Simulation summary

GeSiAs2O (Cc)
functional: LDA
theoretical smallest direct gap: 0.919 eV

HgCd7S6Se2 (Cm)
functional: HSE06
theoretical smallest direct gap: 1.573 eV

PbSc2Te4 (R-3m)
functional: HSE06
theoretical smallest direct gap: 1.682 eV

Zn3CdS2SeTe (Cm), (001) plane strained biaxially by +1.5%
functional: WC
theoretical smallest direct gap: 0.349 eV

Ca2ZrTiO6 (Fm-3m)
functional: GW (G₀W₀@PBE)
theoretical smallest direct gap: 4.009 eV

HfSi5N8 (Pm)
functional: GFN1-xTB (tight binding)
theoretical smallest direct gap: 1.830 eV

BaTe3 (P-421m)
functional: WC
theoretical smallest direct gap: 0.712 eV

tetragonal ZrO2
functional: PBE0@PBE
theoretical smallest direct gap: 6.901 eV
expt.: ZrO2 (tetragonal, P42/nmc): smallest direct gap 5.87 eV (film, nanostructure, 5 nm layers in Al2O3 nanolaminate, Al2O3 absorption subtracted, optical transmission and reflection)

Ga2TeSe (P3m1), +1.6% uniaxial strain along [11-20], other dimensions held
functional: HSE06@PBE
theoretical smallest direct gap: 0.330 eV
expt.: GaTe0.5Se0.5 (alloy, monoclinic, C2/m): band gap 1.8 eV (nanostructure, photoluminescence)

MgO, pressure: 10 GPa
functional: GW (G₀W₀@PBE)
theoretical smallest direct gap: 7.873 eV
expt.: MgO (rock salt, Fm-3m) at ambient pressure: band gap 7.7 eV

Sr4Sb2O (I4/mmm), in the Sr4As2O lattice
functional: r²SCANh
theoretical smallest direct gap: 1.795 eV

CuAu-ordered GaAlN2, strained +1.5% in shear between [110] and [001]
functional: PBEsol
theoretical smallest direct gap: 2.781 eV